Computed values

Q: What does MACE-MPA-0 (machine-learned potential) give for Ti4FeIr2Cu (R-3m) (remark: without LO-TO splitting)?
A: The ω<sub>max</sub>(Γ) is 261 cm⁻¹.

Q: What does GLLB-SC give for rhombohedral BaTiO3 (R3m) (+2.4% biaxial strain in the (0001) plane, other dimensions held) (remark: doubtful)?
A: The hole effective mass (harmonic mean over directions) is 1.666 m_0.

Task: estimate the DFT (LDA) result for In<sub>2</sub>PSb (#156) (ε<sub>biax</sub> = +1% in the (0001) plane).
Answer: strain along the (0001) plane normal -0.547 %

Task: estimate the DFT-HSE06 result for KScTi<sub>2</sub>O<sub>6</sub> (#123).
Answer: computed band gap 2.84 eV

Task: estimate the DFT-PBEsol result for RbH<sub>2</sub>PO<sub>3</sub>Te (#8).
Answer: θ<sub>D</sub>^el 243.6 K

Task: estimate the DFT-PBE result for PtSb<sub>2</sub> (#139).
Answer: density of states N(E) averaged over approximately E<sub>F</sub> ± 0.2 eV 0.434 states/eV per atom and ⟨v<sub>F</sub>⟩ 7.477 10⁵ m/s

Task: estimate the optB86b-vdW result for IrRhCo<sub>2</sub> (#8) (-2% uniaxial deformation along [010]).
Answer: magnetic moment per atom 0.49 μ_B/atom

Q: What does DFT-PBEsol give for TaRuC<sub>2</sub> (#174)?
A: The computed band gap is 0.00 eV.

Task: estimate the DFT-HSE06 result for PbTiO<sub>2</sub>S (#123).
Answer: computed band gap 0.88 eV

Q: What does DFT-r2SCAN give for NbMoCN (#156) (ε = +1.5% along [0001], all other strain components zero)?
A: The density of states N(E) averaged over approximately E<sub>F</sub> ± 0.2 eV is 0.306 states/eV per atom and the ⟨v<sub>F</sub>⟩ is 3.491 10⁵ m/s.

When Rh (Fm-3m) is measured, the bulk modulus is 271.96 GPa.
Task: estimate the PW91 result for Rh.
Answer: incompressibility 253 GPa

Task: estimate the PET-OMAD-S (machine-learned potential) result for NbSiC<sub>2</sub> (#160) (remark: without LO-TO splitting).
Answer: ω<sub>max</sub>(Γ) 720 cm⁻¹

Q: What does PET-OMat-S (machine-learned potential) give for FeCoB (Ima2) (+0.75% biaxial strain in the (001) plane)?
A: The elastic strain energy is 1.333 meV per atom and the mean in-plane normal stress in the tension-positive convention is 3.165 GPa.

Task: estimate the SCAN result for B<sub>5</sub>P<sub>3</sub>As<sub>2</sub> (#160) (ε<sub>biax</sub> = +1% in the (0001) plane).
Answer: hole effective mass (harmonic mean over directions) 0.274 m_0, elastic strain energy 3.093 meV per atom and mean in-plane normal stress in the tension-positive convention 4.079 GPa

Task: estimate the DFT-PBE result for MoHfS<sub>4</sub> (#65).
Answer: formation energy from the elements -0.95 eV per atom

As measured, ScRu3C (Pm-3m) has a = 4.031 Å (filled Cu3Au type, slightly carbon-deficient ScRu3C1-x, in equilibrium with Ru and C).
Q: What does DFT-PBE give for ScRu<sub>3</sub>C (#221)?
A: The mass per unit volume is 8.848 g/cm^3, the mean NN distance is 2.205 Å, the lattice parameter along the a axis is 4.074 Å and the ⟨d⟩ from the Sc site to its 12 NNs is 2.880 Å.

Task: estimate the DFT-PBEsol result for PbSi<sub>2</sub>CGe<sub>2</sub> (#156).
Answer: formation energy from the elements 0.26 eV per atom

Task: estimate the DFT-PBE result for HfTi<sub>3</sub>AlN<sub>3</sub> (#164) (+0.5% uniaxial deformation along [0001]).
Answer: elastic strain energy 0.268 meV per atom and uniaxial tensile stress (negative in compression) 1.449 GPa

Task: estimate the DFT-r2SCAN result for YInN2 (Pmmn) (remark: doubtful: it includes the strain energy of another functional's geometry).
Answer: E − E(Cmmm ordering) -14.53 meV per atom

Task: estimate the DFT-PBE result for SnSi<sub>3</sub>Ge<sub>4</sub> (#115) (+1.6% uniaxial deformation along [001]) (remark: without LO-TO splitting).
Answer: ω<sub>max</sub>(Γ) 379 cm⁻¹

When Al0.75Ga0.25N (alloy, wurtzite, P63mc) is measured, the band gap is 5.25 eV (film, 300 K, deep-UV photoluminescence).
Q: What does HSE06+D3(BJ)-ATM give for GaAl<sub>3</sub>N<sub>4</sub> (#6) ([100]–[010] shear strain: +2.4%)?
A: The computed direct band gap is 4.856 eV.

As measured, ZrN (Fm-3m) at ambient pressure has a volume of 11.99 Å³/atom (diffraction).
Q: What does DFT-PBEsol give for cubic ZrN (at p = 6 GPa)?
A: The volume is 11.5 Å^3/atom.

Experimentally, unstrained Au (P63/mmc) has a volume of 17.77 Å³/atom (diffraction).
Task: estimate the EAM (force field) result for 2H-Au (ε<sub>biax</sub> = +0.8% in the (11-20) plane).
Answer: volume 16.9 Å^3/atom

Q: What does DFT-PBEsol give for RbCoPBr (#9)?
A: The ⟨d⟩ from the Co site to its 2 NNs is 2.120 Å.

Q: What does DFT-PBE give for BeGeAs<sub>2</sub> (#160)?
A: The formation energy from the elements is -0.12 eV per atom.

Task: estimate the DFT-PBE result for GaAlN<sub>2</sub>O<sub>8</sub> (#5).
Answer: static k value 6.4

Q: What does DFT-PBEsol give for NbZr<sub>3</sub>O<sub>8</sub> (#166)?
A: The formation energy from the elements is -3.22 eV per atom.

Q: What does DFT (LDA) give for CsPbIBr<sub>2</sub> (#123)?
A: The mass per unit volume is 5.048 g/cm^3, the mean NN distance is 3.168 Å, the lattice parameter along the a axis is 5.779 Å, the cell parameter along the c axis is 6.174 Å and the ⟨d⟩ from the I site to its 2 NNs is 3.087 Å.

Task: estimate the DFT-PBE result for Sn<sub>3</sub>Ge (#12) (-0.75% uniaxial deformation along [100]).
Answer: computed band gap 0.00 eV

Task: estimate the DFT (LDA) result for In<sub>2</sub>SeS (#156) (at p = 3 GPa).
Answer: computed band gap 0.40 eV

Task: estimate the revPBE+D3(BJ) result for AuCd<sub>4</sub> (#68).
Answer: computed band gap 0.00 eV

Q: What does DFT (LDA) give for MgAg<sub>2</sub>In (#225) (constrained to the LiAg<sub>2</sub>In lattice)?
A: The density of states N(E) averaged over approximately E<sub>F</sub> ± 0.2 eV is 0.193 states/eV per atom and the ⟨v<sub>F</sub>⟩ is 14.58 10⁵ m/s.